DFT results

MgAg2SiSe4 [I-4] / AK13 / m_h* (harmonic average over directions): 1.430 m₀
rock-salt magnesium sulphide / DFT-r2SCAN / cell volume per atom: 18 A^3/atom [lab value: volume 17.61 Å³/atom (diffraction)]
VAg3Te4 [P-43m] / HISS / theoretical band gap E_g: 1.5 eV
BiRbSe2 [R-3m] / DFT-PBEsol / bulk modulus B_0: 35 GPa
CrB4 [Immm], +1.6% biaxial strain in the (001) plane / PET-OMAD-S (machine-learned potential) / lowest ω_opt(Γ) (< 0 if imaginary): 408.5 1/cm
MgZn3Se4 [P-43m] / r2SCAN+D4 / electron effective mass m*: 0.15 m₀
CaAs2O6 [C2/m] / PET-MAD-S 1.6 (machine-learned potential) / lowest ω_opt(Γ) (< 0 if imaginary): -169.9 1/cm
GaAg2BTe2Se2 [C2] / PBEsol+D3 / excess enthalpy over a mechanical mixture of I-4 Ag2GaBSe4 and I-4 Ag2GaBTe4: 7.721 meV/atom